DFT results

Task: estimate the PBEsol result for the TiO₂ (010) surface in #62 (5.7 Å thick film).
Answer: valence band maximum below the vacuum level 7.8 eV
Experiment gives TiO2 (phase not stated) an ionisation energy of 7.3 eV.

Q: What does PBE give for a two-dimensional crystal of Zr₄S₄TeSe₃?
A: The valence band maximum below the vacuum level is 5.5 eV.

Q: What does HSE06@PBE give for a sheet of HfSSe in P3m1 (1 layer)?
A: The valence band maximum below the vacuum level is 6.2 eV.

Task: estimate the LDA result for the (11-20) surface of MgHgS2 in R3m (8.1 Å film).
Answer: valence band maximum below the vacuum level 6.2 eV

Task: estimate the PBE result for a two-dimensional crystal of Sn₂Ge₆S₃Se₅ in #6 (2-layer) (remark: doubtful: the reference from which the result counts may be unsound).
Answer: valence band maximum below the vacuum level 4.7 eV

Q: What does HSE06 give for a two-dimensional crystal of CrCl₃?
A: The valence band maximum below the vacuum level is 8.4 eV.

Q: What does HSE06@PBE give for a two-dimensional crystal of ordered As₂S₁.₅Se₁.₅ in #8 (2-layer) (remark: doubtful)?
A: The valence band maximum below the vacuum level is 5.6 eV.

Q: What does PBEsol give for the SnGe₂N₄ (010) surface in #11 (4.8 Å thick film)?
A: The valence band maximum below the vacuum level is 6.0 eV.

Q: What does PBE give for the ordered In₀.₂₅Al₀.₇₅P (112̄0) surface in #156 (7.9 Å thick film)?
A: The valence band maximum below the vacuum level is 5.7 eV.

Q: What does PBE+D3(BJ) give for a two-dimensional crystal of α-SnO (2-layer)?
A: The valence band maximum below the vacuum level is 4.5 eV.
In experiments on SnO (P4/nmm), the ionisation energy is 4.65 eV (film, p-type, measured in air, photoelectron spectroscopy in air).

Task: estimate the HSEsol result for the ordered Zr₀.₅Ti₀.₅O₂ (010) surface in #11 (5.8 Å thick film).
Answer: valence band maximum below the vacuum level 8.6 eV

Task: estimate the PBE+D3(BJ) result for a two-dimensional crystal of CdCl2-type CdBr₂ (2-layer).
Answer: valence band maximum below the vacuum level 7.2 eV

Task: estimate the HSE06 result for the AlVC₂ (101̄0) surface in #186 (14.2 Å thick film) (remark: doubtful: the step to a band edge, which was taken from another method's bands, may not hold here).
Answer: valence band maximum below the vacuum level 5.4 eV

Q: What does HSE06@PBE give for a two-dimensional crystal of Sb₂Se₃ in #62 (2-layer)?
A: The valence band maximum below the vacuum level is 5.2 eV.
As measured, Sb2Se3 (orthorhombic, Pbnm setting, Pnma) has an ionisation energy of 5.13 eV ((100) face, XPS valence band edge and secondary electron cut-off).

Q: What does LDA give for the (010) surface of Pb5SSe2Te2 in R3m (4.4 Å film)?
A: The valence band maximum below the vacuum level is 5.0 eV.

Q: What does rVV10 give for a two-dimensional crystal of SnBiSbTe₄ in #160 (2-layer) (remark: doubtful)?
A: The valence band maximum below the vacuum level is 5.0 eV.

Task: estimate the r²SCAN result for a sheet of In2SbI in P63mc (3 layers) (remark: doubtful).
Answer: valence band maximum below the vacuum level 3.8 eV

Q: What does LDA give for the ordered Ga₀.₆Al₀.₄As (100) surface in #44 (4.1 Å thick film)?
A: The valence band maximum below the vacuum level is 5.5 eV.

Task: estimate the HSE06@PBE result for the 4H-ZnS (101̄0) surface in #186 (16.7 Å thick film).
Answer: valence band maximum below the vacuum level 6.7 eV
Experiment gives ZnS (phase not stated) an ionisation energy of 7.5 eV (photothreshold).

Task: estimate the LDA result for the Ga₃AsSb₂ (100) surface in #119 (4.2 Å thick film).
Answer: valence band maximum below the vacuum level 5.0 eV

Task: estimate the PBEsol result for a two-dimensional crystal of BiSbTe₃.
Answer: valence band maximum below the vacuum level 5.2 eV

Q: What does PBEsol give for the ordered Ga₀.₅Al₀.₅N (112̄0) surface in #156 (7.9 Å thick film)?
A: The valence band maximum below the vacuum level is 5.7 eV.

Q: What does PBEsol give for the wolframite InTaO₄ (010) surface (11.6 Å thick film)?
A: The valence band maximum below the vacuum level is 7.0 eV.

Q: What does LDA give for a two-dimensional crystal of In₂Ga₂Te₃Se (remark: doubtful)?
A: The valence band maximum below the vacuum level is 5.6 eV.

Task: estimate the vdW-DF-cx result for a two-dimensional crystal of BiSbSe₂Te in #12 (layer count 1).
Answer: valence band maximum below the vacuum level 5.7 eV

Task: estimate the PBEsol result for a thin (100)-oriented layer of CsHF₂ (thickness ≈ 9 Å, indices referred to the ordered cell).
Answer: valence band maximum below the vacuum level 7.5 eV

Q: What does HSE06@PBE give for a sheet of 2H-WS2 in P63/mmc (4 layers)?
A: The valence band maximum below the vacuum level is 5.3 eV.
In experiments on WS2 (R3m), the ionisation energy is 5.74 eV (film, 1 layer).

Q: What does r²SCAN give for the PbSiGe₂ (112̄0) surface in #156 (4.2 Å thick film)?
A: The valence band maximum below the vacuum level is 5.0 eV.

Q: What does revTPSS give for the PbGeSSe (100) surface in #31 (6.1 Å thick film)?
A: The valence band maximum below the vacuum level is 4.4 eV.

Task: estimate the HSE06@PBE result for the (11-20) surface of ilmenite NaSbO3 in R-3 (5.3 Å film).
Answer: valence band maximum below the vacuum level 8.1 eV

Q: What does PBEsol give for the ZrSiC₂ (112̄0) surface in #160 (8.2 Å thick film)?
A: The valence band maximum below the vacuum level is 3.7 eV.

Q: What does HSE06@PBE give for the alpha-quartz SiO₂ (0001) surface in #154 (7.3 Å thick film)?
A: The valence band maximum below the vacuum level is 9.9 eV.
In the lab, SiO2 (amorphous) shows an ionisation energy of 9.4 eV.